DFT results

crystal & space group & method & computed energy band gap [eV] & measured \\
\hline
NbKrF$_{7}$ & #14 & HSE & 5.49 & - \\
Hg$_{2}$Ba$_{2}$NaCsTe$_{2}$Se$_{2}$F$_{2}$ & #12 & G0W0 with spin-orbit coupling & 2.56 & - \\
TaTl$_{3}$S$_{4}$ & #217 & DD-r2SCANH with spin-orbit coupling & 3.16 & optical gap = 2.6 eV (optical transmittance edge) \\
BiO(HCO3) & P21/c & HSE & 4.49 & - \\
W$_{2}$HfO$_{8}$ & #163 & HSE & 5.05 & - \\
InMg$_{14}$Ag$_{4}$SbTe$_{20}$ & #82 & HSE & 0.65 & - \\
AlCo & #74 & r²SCAN & 0.00 & AlCo (Pm-3m): band gap = 0 eV (metallic, no gap) \\
Y7Cu16Sc8GaTe32 & Cm & HSEsol & 0.56 & - \\
BeTe & P42/mnm & HSE & 2.65 & BeTe (zinc blende, F-43m): band gap = 2.8 eV (300 K, indirect, optical reflection) \\
NbTi$_{4}$C$_{4}$ & #87 & r²SCAN & 0.00 & - \\
Sb$_{3}$AsO$_{6}$ & #2 & HSE06+D3 & 3.20 & - \\
AlSi$_{23}$C$_{23}$N & #6 & r²SCAN & 2.25 & - \\
Sr$_{2}$Li$_{4}$SbTe$_{2}$Br & #156 & r2SCAN+rVV10 & 0.74 & - \\
PdLi$_{2}$H$_{2}$ & #139 & r²SCAN & 0.00 & - \\
Cd4TeSeS2 & I-42m, No. 121 & G0W0 with spin-orbit coupling & 1.68 & - \\
monoclinic Nb$_{2}$SrO$_{6}$ & - & HSE & 4.53 & band gap = 4.18 eV (powder, UV-vis diffuse reflectance absorption edge) \\